monoclinic Rb2Te5 (No. 12); r2SCAN; calculated band gap: 0.55 eV
rhombohedral Ga3AlBSb5 (No. 160); PET-MAD-S 1.6 (machine-learned potential); volume: 26.8 Å³ per atom
MgZnGe2As4 (Pc); rev-vdW-DF2 (remark: doubtful: it includes the strain energy of another functional's geometry); formation energy: -0.17 eV per atom
hexagonal ZrCu2Sn (No. 194); PBEsol (remark: without LO-TO splitting); highest zone-center phonon: 216 cm⁻¹
orthorhombic HfIrCu (No. 63); r2SCAN+D3(BJ)-ATM; volume: 16.0 Å³ per atom
rhombohedral KLi2P (No. 160); BLYP; elastic constant C33: 46.45 GPa; elastic constant C44: 3.30 GPa; Poisson's ratio (Hill average): 0.262
Ca2La4Pb2ON (I4/mmm), on the lattice of Ca2La4Sn2ON; r2SCAN; mean distance to the nearest neighbour: 2.687 Å; mean distance from the Pb site to its 12 nearest neighbours: 3.550 Å
cubic Hf4GeSn3 (No. 215); PET-OMat-S (machine-learned potential); lowest optical phonon at the zone centre (negative if imaginary): -29.67 cm⁻¹
MgMoRuIr (F-43m), on the lattice of MgTaRuIr; PBEsol; density of states within about 0.2 eV of the Fermi level: 1.293 states/eV per atom; mean Fermi velocity: 2.050 10⁵ m/s; largest spin moment on one atom: 0.000 μB
tetragonal Al2BP3 (No. 119); LDA; calculated band gap: 0.78 eV
tetragonal MgYZn2Pb (No. 119); HSE06; formation energy: -0.28 eV per atom
tetragonal CdPbSe2 (No. 123); vdW-DF2; formation energy: -0.59 eV per atom
BaMgCu2 (R-3m); HSE06; bulk modulus: 34 GPa
tetragonal copper(II) oxide (CuO) (No. 131), -2.4% uniaxial strain along [100]; HSE06; calculated band gap: 0.00 eV
orthorhombic LiGeNO (No. 59); PBEsol; electron effective mass: 0.31 electron masses
Hf2ZrSeTe5 (P3m1), at 6 GPa; rVV10; volume: 26.6 Å³ per atom
orthorhombic Y2OS2 (No. 36); LDA (remark: doubtful: it includes the strain energy of another functional's geometry); formation energy: -2.98 eV per atom
MgB2GeN4 (I-42m), +2.4% uniaxial strain along [100]; PBEsol; static dielectric constant: 11.7
trigonal PtNiSi (No. 156), +1.2% uniaxial strain along [1-100]; HSE06; volume: 13.3 Å³ per atom
rhombohedral antimony tritelluride, +1.6% uniaxial strain along [1-100], other dimensions held; LDA (remark: without LO-TO splitting); highest zone-center phonon: 164 cm⁻¹; vs observed: unstrained Sb2Te3 (rhombohedral, R-3m): highest zone-centre phonon 165 cm⁻¹ (Raman spectroscopy)
trigonal AcF2I (No. 164), -2.4% uniaxial strain along [1-100]; MACE-MPA-0+D3(BJ) (machine-learned potential) (remark: without LO-TO splitting); highest zone-center phonon: 348 cm⁻¹
trigonal HfTi2SnC4 (No. 156); SevenNet-0 (machine-learned potential); lowest optical phonon at the zone centre (negative if imaginary): 66.61 cm⁻¹
tetragonal Rb2PtF4Cl2 (No. 139); TPSS (remark: doubtful); hole mass (harmonic mean over directions): 2.322 m_e
Ir6Zn3ZrAl2 (Immm), -1.5% biaxial strain in the (100) plane; r2SCAN+SOC; density of states within about 0.4 eV of the Fermi level: 0.227 states/eV per atom
cubic platinum dinitride (PtN2) (No. 205), +0.75% uniaxial strain along [001]; r2SCAN+rVV10; calculated smallest direct gap: 1.802 eV
cubic MgY3C (No. 221); r2SCAN; lowest optical phonon at the zone centre (negative if imaginary): 108.3 cm⁻¹
wurtzite zinc(II) selenide (No. 186); SOGGA11; volume: 24.1 Å³ per atom; vs observed: volume 22.39 Å³/atom (diffraction)
LiYS2 (P-3m1); SCAN0; calculated smallest direct gap: 4.577 eV
rhombohedral Mg2SSe (No. 166), at 5 GPa; HSE06; calculated band gap: 2.99 eV
rhombohedral AlSCl (No. 160); vdW-DF3-opt1; volume: 22.8 Å³ per atom
β-vanadia, +2.4% biaxial strain in the (001) plane, other dimensions held; PET-OMAD-S+D3(BJ) (machine-learned potential); energy relative to the unstrained cell: 10.61 meV/atom; mean in-plane stress, positive in tension: 5.973 GPa
monoclinic SrSnS2 (No. 8); LDA; calculated smallest direct gap: 0.212 eV